crystal & space group & functional & atomic volume [Å^3/atom] & experiment \\
\hline
Sc2Te3 & Fddd & DFT (PBEsol) & 28 & volume = 29.41 Å³/atom (298 K, diffraction) \\